With hybrid DFT (HSE06), we obtain for β-silicon nitride a computed band gap of 5.76 eV. Experimentally, Si3N4 (amorphous) has a band gap of 5.0 eV (approximate value). With DFT (PBEsol), we obtain for HfTiO4 (P21/m) a computed band gap of 3.19 eV. In the lab, HfTiO4 (orthorhombic, Pbcn) shows an optical gap of 3.42 eV (nanostructure, nanocrystalline sputtered film, allowed indirect transition, optical transmission). Calculations on RuIr (P4/mmm, no. 123) with DFT (PBE) yield a computed band gap of 0.00 eV. Calculations on tin(IV) fluoride (SnF4) (I4/mmm, no. 139) with PBE0 yield a computed band gap of 6.03 eV. With r²SCAN+rVV10, we obtain for hcp cadmium(10-10) surface (slab thickness = 15.2 Å) a computed band gap of 0.00 eV. As measured, bulk Cd (P63/mmc) has a band gap of 0 eV (a metal, no gap). Calculations on a (111) surface slab of nickel (Ni) (approximately 14 Å thick, with Ru on the outermost Ni sites) with DFT (PBEsol) yield a computed band gap of 0.00 eV. Calculations on the (110) surface of MnFeNi2 (Pmmm) (6.3 Å film) with optB88-vdW yield a computed band gap of 0.00 eV. With hybrid DFT (HSE06), we obtain for cubic aluminum phosphide(110) surface (slab thickness = 5.8 Å) a computed band gap of 1.03 eV. In experiments on bulk AlP (F-43m), the band gap is 2.45 eV (300 K). Calculations on ordered Mg0.5Zn0.5O(100) surface (Pmn2_1, no. 31) (slab thickness = 8.2 Å) with HSE06@PBE yield a computed band gap of 3.92 eV. Experimentally, Mg0.5Zn0.5O (alloy) has a band gap of 4.5 eV (film). With HSE06@PBE, we obtain for NaO3Cl (P2_1/m, no. 11) a computed band gap of 6.81 eV. With DFT (PBE), we obtain for Ge2HfSi3N8 (Pm, no. 6) a computed band gap of 2.56 eV. With revPBE+D3(BJ), we obtain for CaZn2As2(11-20) surface (P-3m1, no. 164) (slab thickness = 8.4 Å) a computed band gap of 1.20 eV. Calculations on SnSb2Te4 (R-3m, no. 166) with HSEsol yield a computed band gap of 0.31 eV. Calculations on ordered Ga0.5Al0.5N(010) surface (Pmc2_1, no. 26) (slab thickness = 16.3 Å) with DFT (PBEsol) yield a computed band gap of 2.34 eV. Calculations on ordered AlSb0.8As0.2 (I-4, no. 82) with HSE06@PBE yield a computed band gap of 1.84 eV. Calculations on TaW(100) surface (Cmmm, no. 65) (slab thickness = 14.4 Å) with DFT (PBE) yield a computed band gap of 0.00 eV. With DFT (PBEsol), we obtain for the (110) surface of BeCo2Si (Fm-3m) (7.5 Å film) a computed band gap of 0.00 eV. With DFT (PBEsol), we obtain for ordered ZrGe0.5Si0.5O4 (I-4, no. 82) a computed band gap of 4.08 eV. With PBE+D3, we obtain for a sheet of CdCl2 (P-4m2) (1 layer) a computed band gap of 3.73 eV. Measurements on bulk CdCl2 (R-3m) find a band gap of 6.4 eV (single crystal, near-normal-incidence reflectance). With HSE06@PBE, we obtain for lanthanum yttrium sulfide (LaYS3) (P3m1, no. 156) a computed band gap of 3.15 eV. In the lab, LaYS3 (P21/m) shows a band gap of 2.0 eV (at an unstated temperature). Calculations on a (010) slab of nickel trialuminide (NiAl3) (C2/m, no. 12) (slab thickness = 8.3 Å) with DFT (PBE) yield a computed band gap of 0.00 eV. Measurements on bulk NiAl3 (Pnma) find a band gap of 0 eV (metallic, no gap). With DFT (PBEsol), we obtain for ScGe2InTe5 (P3m1) a computed band gap of 0.00 eV. With DFT-LDA, we obtain for ordered Hf0.25Zr0.25Ti0.5Ge0.5Si1.5 (C2, no. 5) a computed band gap of 0.00 eV. With r²SCANh, we obtain for KAgSb2S4(100) surface (C2, no. 5) (slab thickness = 17.1 Å) a computed band gap of 2.03 eV. With HSEsol, we obtain for SnGe2S3Se3 (P31m, no. 157) a computed band gap of 0.83 eV. With PBE+D3(BJ), we obtain for 2H-WSSe a computed band gap of 0.82 eV. When WSSe (P3m1) is measured, the optical gap is 1.84 eV (film, 1 layer, photoluminescence band centre). Calculations on TcNi3 (Pm-3m, no. 221) with DFT (r2SCAN) yield a computed band gap of 0.00 eV. With PBE+D3(BJ), we obtain for B3N2P(010) surface (Cm, no. 8) (slab thickness = 6.7 Å) (remark: doubtful: the gap is so narrow that the bands may be crossed or inverted) a computed band gap of 0.12 eV. With hybrid DFT (HSE06), we obtain for a 2D sheet of rhombohedral bismuth selenide (R-3m, no. 166) (3-layer slab) a computed band gap of 0.79 eV. Experiment gives Bi2Se3 (tetradymite-type layered, R-3m) an optical gap of 0.63 eV (few layers, film, 3 layers, optical absorption). With DFT-LDA, we obtain for ScGaAl2P4 (P4/mmm, no. 123) a computed band gap of 0.00 eV. Calculations on ordered GaP0.2As0.8 (R3m, no. 160) with optB88-vdW yield a computed band gap of 0.53 eV. As measured, GaP0.2As0.8 (alloy, F-43m) has a band gap of 1.67 eV (polycrystal, 1e+17 carriers per cm³, 300 K, direct, electroreflectance). With optB88-vdW, we obtain for GeAlAsSe(110) surface (P4/mmm, no. 123) (slab thickness = 5.5 Å) a computed band gap of 0.00 eV.